DFT results

r2SCAN meta-GGA gives CsAuMnTe2 [Cmme] (remark: not the ground state) an atomic volume of 35.6 Å^3/atom.
DFT-LDA predicts that CoPd2Ni [P4/mmm] has an atomic volume of 12.3 Å^3/atom.
DFT-LDA gives In2B2PSb3 [R3m] an atomic volume of 22.8 Å^3/atom.
HSE06 hybrid DFT predicts that Nb2Hf2GeSi [P4mm] has an atomic volume of 17.8 Å^3/atom.
HSE06 hybrid DFT gives Ga4AlBN6 [R3] (external pressure of 2 GPa) an atomic volume of 10.0 Å^3/atom.
PET-OMat-S (machine-learned potential) gives nickel germanate [Fd-3m] ((001) plane strained biaxially by +2%) an atomic volume of 10.5 Å^3/atom.
PET-OMAD-S (machine-learned potential) gives CuAl2AsSe2 [I-4m2] an atomic volume of 21.8 Å^3/atom.
r2SCAN meta-GGA predicts that Pt2Au3 [R-3m] ((0001) plane strained biaxially by +2%) has an atomic volume of 16.8 Å^3/atom.
r2SCAN+rVV10 predicts that Cd5S2Se2Te [R3m] has an atomic volume of 28.1 Å^3/atom.
optB88-vdW gives Au2SnBr6 [R-3] (external pressure of 4 GPa) an atomic volume of 25.9 Å^3/atom.
HSE06 hybrid DFT predicts that V2Pd2C [R-3m] has an atomic volume of 12.2 Å^3/atom.
r2SCAN meta-GGA predicts that Cd2Pb2SeTe3 [R3m] has an atomic volume of 39.1 Å^3/atom.
PET-OMat-S (machine-learned potential) predicts that BaVN3 [Cmcm] has an atomic volume of 16.1 Å^3/atom.
PET-OMAD-S (machine-learned potential) gives Nb6Pt3CuNi2 [C2/m] (external pressure of 20 GPa) an atomic volume of 13.8 Å^3/atom.
GGA-PBEsol predicts that MgYCu2 [Fm-3m] has an atomic volume of 17.6 Å^3/atom.
r2SCAN meta-GGA gives Ta3Ag [Pm-3n] an atomic volume of 17.7 Å^3/atom.
optB88-vdW gives Ti2S [P-3m1] an atomic volume of 16.2 Å^3/atom. Experiment gives Ti2S (Pnnm) a volume of 14.72 Å³/atom (diffraction).
GGA-PBEsol gives ordered HgS0.5Se0.5 [I41/amd] (external pressure of 2 GPa) an atomic volume of 21.0 Å^3/atom.
GGA-PBEsol gives CsLaSeTe [R3m] an atomic volume of 38.2 Å^3/atom.
OFR2 gives La2TaNb3Ir4 [C222] an atomic volume of 20.9 Å^3/atom.
r2SCAN+D3(BJ) predicts that body-centered cubic sulfur hexafluoride (external pressure of 4 GPa) (remark: doubtful: two programs disagree under rVV10) has an atomic volume of 11.6 Å^3/atom. As measured, SF6 (C2/m) at ambient pressure has a volume of 12.64 Å³/atom (diffraction).
B1WC gives lithium phosphate [P-43m] an atomic volume of 15.3 Å^3/atom. Measurements on Li3PO4 (Pnma) find a volume of 9.89 Å³/atom (diffraction).
HSE06+D3 gives CSe [Pnma] (external pressure of 1 GPa) an atomic volume of 26.7 Å^3/atom.
HSE06 hybrid DFT predicts that Mg2HfZr3In6 [I4mm] (external pressure of 4.5 GPa) has an atomic volume of 20.9 Å^3/atom.